First-principles data

crystal	space group	system	theory	remark	result	measured
ordered Cs0.25Rb0.75H	Pm-3m, No. 221	neutral vacant rubidium site (Va_Rb), 32-atom cell	PBE+D3(BJ)	doubtful: the moment doesn't fit the electron count, so bands are partly filled on this k-mesh	net μ_spin per cell 0.877 μ_B; highest spin magnetic moment among all atomic sites 0.106 μ_B	-
PdNi2(010) surface	Immm, No. 71	3.5 Å film	MEAM (force field)	-	specific surface energy 1.81 J/m²	-
CsI3	Pnma, No. 62	-	PBE+D3(BJ)	-	calculated min. direct gap 1.892 eV	band gap = 1.79 eV (single crystal)
Li4SiGeO6	Cm, No. 8	-	HSE06@PBE	-	calculated band gap Eg 6.09 eV	-
OsSbS(001) surface	P21/c, No. 14	11.6 Å film	HSE06	-	vacuum work function 4.86 eV	-
zinc blende Si0.5Ge0.5	F-43m, No. 216	-	r2SCAN	-	average volume per atom 21.3 Å3/atom	-
TiMoN(110) surface	I41md, No. 109	5.9 Å film	r2SCAN	-	vacuum work function 3.50 eV	-
In2Ga3As2N3	C2	-	r2SCAN	-	heat of formation -0.26 eV per atom	-